DFT results

Formula; Space group; experiment; Theory; Calculated E_gap [eV]
PbF2; Pnma; PbF2 (Fm-3m): band gap 5.84 eV (298 K, reflectance); r2SCAN meta-GGA; 4.69
LiSi2BO6; P1; -; r2SCAN meta-GGA; 6.15